DFT results

CuNiLaP2 [I-4m2, no. 119] by r²SCAN → V/N 16.5 Å³ per atom
Ag4Cl2F3 [C2/c, no. 15] by r²SCAN → V/N 19.8 Å³ per atom
K4I3Cl [Cmmm] by r2SCAN+rVV10 → V/N 39.8 Å³ per atom
YbTlCs2F6 [Fm-3m, no. 225] by r²SCAN → V/N 22.0 Å³ per atom
RhNbBaAs2 [I-4m2, no. 119] by r²SCAN → V/N 22.8 Å³ per atom
Sc2YTl3Se6 [C2/m, no. 12] by r2SCAN+rVV10 → V/N 26.6 Å³ per atom
CrLiN2 [Pna21, no. 33] by r²SCAN → V/N 10.9 Å³ per atom
TeSe2 [Cmmm] by r2SCAN+rVV10 → V/N 30.8 Å³ per atom
AlSb3Se6 [P21/m, no. 11] by r2SCAN+rVV10 → V/N 27.8 Å³ per atom
ScNi4Sn [F-43m] by r²SCAN → V/N 13.3 Å³ per atom [measured: volume = 13.67 Å³/atom (diffraction)]
Ca3Zn2In [Cmmm] by r²SCAN → V/N 25.8 Å³ per atom
Al8GaAu4Sr [P4mm, no. 99] by r²SCAN → V/N 19.1 Å³ per atom